Ge4S5O3 in P1, triclinic
functional: PBEsol
εs: 9.1

AlGa3P4 in Amm2
functional: r2SCAN+D3(BJ)
εs: 10.4

RbCdClBr2 in P21/m, monoclinic, -0.75% biaxial strain in the (001) plane
functional: PBEsol
εs: 8.2

Na2SrGeCl6 in R3, rhombohedral
functional: r²SCAN
εs: 13.4

Ga4AlP5 in Imm2
functional: PBEsol
εs: 12.2

Na2ScSbTe4 in P2/m, monoclinic
functional: r²SCAN
εs: 29.7

CdAlSbSe in R3m, rhombohedral, on the lattice of CdAlSbS
functional: r²SCAN
remark: doubtful
εs: 10.3

rutile germanium dioxide, -1.5% biaxial strain in the (110) plane
functional: r²SCAN
εs: 12.3
expt.: unstrained GeO2 (P42/mnm): static permittivity = 14.5 (single crystal, in the basal plane, infrared reflectance)

MgCd2ZnSe4 (magnesium cadmium zinc selenide) in Pm, monoclinic
functional: PBEsol
remark: doubtful
εs: 9.7

Sr2GeN2F2 in P-3m1, trigonal
functional: r²SCAN
εs: 6.9

ScGaAl2N4 in Cm
functional: PBEsol
εs: 10.6

CaHgIn2F10 (calcium mercury indium fluoride) in P-1, triclinic
functional: PBEsol
εs: 9.0

Bi2ScAlO6 (bismuth scandium aluminum oxide) in R3, rhombohedral
functional: PBEsol
εs: 46.2

FrScTe2 (francium scandium telluride) in P63/mmc, hexagonal
functional: SG4
remark: doubtful
εs: 16.8

Ba2GaVO6 (barium gallium vanadium oxide) in Fm-3m, cubic
functional: PBEsol
remark: doubtful: two programs disagree under PBEsol
εs: 79.3

Ag2SrGeCl6 in R3, rhombohedral
functional: PBEsol
εs: 14.6

TlAgSe (thallium silver selenide) in P4/nmm, tetragonal
functional: PBEsol
remark: doubtful
εs: 39.7

yttrium niobate in I41/amd, tetragonal
functional: PBEsol
εs: 13.1

cesium dibromoiodide in P63/mmc, hexagonal
functional: r²SCAN
εs: 5.5

SrCaSF2 in I4mm, tetragonal, 1 + 1 superlattice
functional: r²SCAN
εs: 14.4

NaLi3Cu4S4 (sodium lithium copper sulfide) in C2/m, monoclinic
functional: PBEsol
remark: doubtful
εs: 27.6

CdSiN2 in I-42d, +1.2% biaxial strain in the (001) plane
functional: LDA
εs: 11.3

K2ThSnSeS3 in Pm
functional: PBEsol
εs: 25.7

SrAlGaTe4 (strontium aluminum gallium telluride) in I222, orthorhombic
functional: PBEsol
remark: doubtful
εs: 13.8